First-principles data

We ran r2SCAN, from the optical spectrum on orthorhombic Ag5Al3 (Amm2) and found that its plasma frequency ω_p of the free electrons is 7.09 eV.

When orthorhombic Dy6Ni2Ga (Immm) is calculated with r2SCAN, the volume is 24 Å³/atom.

When rhombohedral Ti2ON (R-3m) is calculated with r2SCAN, the spin polarization of the current (negative for minority spin) is 0.00 %, the minimum plasma frequency over all directions is 2.61 eV, the maximum directional plasma frequency ω_p,max is 7.14 eV, the product of bulk resistivity and electron mean free path is 8.2 10⁻¹⁶ Ω m², the best-axis resistivity scaling figure of merit ρ_0 × λ is 5.9 10⁻¹⁶ Ω m² and the worst-axis ρλ product is 38.5 10⁻¹⁶ Ω m².

When Li2ThAu4 (I4/mmm) is calculated with r2SCAN, the volume is 19 Å³/atom.

When orthorhombic Y3Ge7 (Cmmm) is calculated with r2SCAN, from the optical spectrum, the plasma frequency ω_p of the free electrons is 4.27 eV.

When rhombohedral Na2Zn3Al (R-3m) is calculated with r2SCAN, with a core hole, the average Al 2p3/2 core-electron binding energy (CEBE) in the core-hole approach is 72.18 eV and the span of 2p3/2 XPS binding energies over all aluminum sites is 0.00 eV.

We ran r2SCAN on Pd13Zn3 (Amm2) and found that its magnetic moment is 0.0 Bohr magnetons per atom.

When orthorhombic CsMnVF6 (Imma) is calculated with r2SCAN+U, the calculated density is 3.91 g cm⁻³ and the energy above the convex hull of competing phases is -16 meV per atom.

When LiMnVF6 (P321) is calculated with derived from displacements and Berry phases for the dielectric response (r2SCAN+U), the average frequency ω_avg of the polar lattice vibrations is 214 cm-1.

We ran r2SCAN on beta′-MoO3 and found that its G-modulus is 42 GPa and its Young's modulus E is 89 GPa.

When hexagonal Y3InN2 (P6_3/mmc) is calculated with PBEsol, the intrinsic (phonon-limited) resistivity along the easy transport direction at 300 K is 18.69 μΩ-cm, the ratio of the resistivity along the least conductive direction to that along the most conductive is 15.38, the phonon-limited electrical resistivity at 77 K from the Ziman formula is 5.04 μΩ-cm, the phonon-limited TCR at 300 K is 0.366 % per K, the electron mean free time in the Drude model at 300 K is 11.6 fs and the plasma frequency (PBEsol) is 3.95 eV.

We ran Boltzmann equation in r2SCAN+rVV10 on Nd2GeBr2 (P-3m1) and found that its relative coherence contribution to the lattice thermal conductivity at 300 K (BTE, r2SCAN) is 1.14 %, its anisotropy factor κ_lat(max)/κ_lat(min) at T = 300 K from the BTE with the r2SCAN meta-GGA is 7.39, its minimum principal component of κ_ph(300 K) from the BTE at the r²SCAN level is 1.00 W m⁻¹ K⁻¹, its r2SCAN BTE mode-averaged phonon linewidth normalized by frequency at 300 K is 0.85 % and its average κ_lat (r2SCAN+vdW, 300 K) is 5.24 W m⁻¹ K⁻¹.

We ran r2SCAN+U on CaCo2Tc2O8 (Imm2) and found that its calculated density is 4.91 g cm⁻³ and its energy above the convex hull of competing phases is 161 meV per atom.

In the lab, InGeTe3 (R-3) shows a thermal conductivity of 0.78 W/(m K) (polycrystal, 295 K, laser flash with Dulong-Petit heat capacity) and a thermal conductivity of 0.75 W/(m K) (polycrystal, 95% dense, 295 K, laser flash). When rhombohedral InGeTe3 (R-3) (temperature: 300) is calculated with r2SCAN+rVV10, the lattice thermal conductivity along the most conductive direction at 300 K (BTE, r2SCAN) is 2.27 W m⁻¹ K⁻¹, the four-phonon scattering fraction for heat-carrying modes at 300 K from the Boltzmann transport equation with r2SCAN is 6.2 %, the thermal-conductivity-weighted median phonon mean free path at 300 K from r2SCAN BTE calculations is 36.3 nm, the BTE-calculated LTC along the a axis at 300 K using r2SCAN is 2.27 W m⁻¹ K⁻¹, the r2SCAN lattice thermal conductivity κ_L in the b direction at 300 K from the phonon Boltzmann equation is 2.27 W m⁻¹ K⁻¹ and the κ_L,c(300 K) from DFT (r2SCAN) + phonon BTE is 0.72 W m⁻¹ K⁻¹.

When CdSe (P63mc) is measured, the thermal conductivity is 0.063 W/(cm K), or 6.3 W/(m K) (300 K). We ran Boltzmann equation in r2SCAN+rVV10 on zinc-blende CdSe (F-43m) and found that its relative coherence contribution to the lattice thermal conductivity at 300 K (BTE, r2SCAN) is 2.07 %, its anisotropy factor κ_lat(max)/κ_lat(min) at T = 300 K from the BTE with the r2SCAN meta-GGA is 1.00, its minimum principal component of κ_ph(300 K) from the BTE at the r²SCAN level is 7.09 W m⁻¹ K⁻¹, its r2SCAN BTE mode-averaged phonon linewidth normalized by frequency at 300 K is 2.57 % and its lattice thermal conductivity (κ_xx + κ_yy + κ_zz)/3 at 300 K (r2SCAN, BTE) is 7.09 W m⁻¹ K⁻¹.

We ran HSE06 on rhombohedral PdGeF6 (R-3) and found that its calculated bandgap energy is 4.3 eV.